First-principles data

| Formula | Symmetry | Method | Result | measured |
|---|---|---|---|---|
| BaMgF4 | Cmc21, orthorhombic | HSE06 | high-frequency dielectric constant ε∞ 2.15 | - |
| PbTaSe2 | P-6m2, hexagonal | BEEF-vdW | unit-cell parameter a 3.497 Å; length of lattice vector c 9.569 Å | a = 3.45, c = 9.35 Å (alpha phase, hexagonal, X-ray diffraction) |
| rock-salt YbTe | - | r²SCAN+D4 | volume per atom 30.5 Å3/atom | volume 32.25 Å³/atom (diffraction) |
| Mg3Sb2 | P-3m1 | r²SCANh | volume per atom 26.1 Å3/atom | volume 26.18 Å³/atom (diffraction) |